Compound; Space group; System; Method; Calculated direct gap E_g,dir [eV]; measured
Li2TaNbO6; C2; +1% uniaxial strain along [001]; PBE0@PBE; 6.604; -
ordered Zn0.5Cd0.5Te; P-4m2; +3.6% biaxial strain in the (001) plane, other dimensions held; GGA-PBEsol; 0.773; -
rock-salt zinc monoxide; -; +1% biaxial strain in the (001) plane; HSE; 3.810; unstrained ZnO (wurtzite, P63mc): band gap = 3.37 eV
MoCrO6; Amm2; -0.75% biaxial strain in the (001) plane; LAK; 2.182; -
stishovite (SiO2); P42/mnm; -; HSE06@PBE; 7.514; optical gap = 8.75 eV (single crystal, 290 K, optical absorption threshold)
In2PBr; P-6m2; at 1 GPa; r2SCAN+rVV10; 0.464; -
ZrSiC2; P3m1; -; GGA-PBEsol; 0.359; -
SnGeSSe; -; free-standing 2D crystal; WC; 1.243; -
Sr2HfSnO6; I4/m; -1% uniaxial strain along [110]; vdW-DF; 4.013; -
ordered Sn0.5Ge0.5S; Pmn2_1; -; DFT-LDA; 0.877; -
tetragonal zircon BiVO4; I41/amd; +2.4% uniaxial strain along [110]; B3LYP; 4.175; -
YGa2Al3N6; Cm; -; HSE06+D3(BJ)-ATM; 3.927; -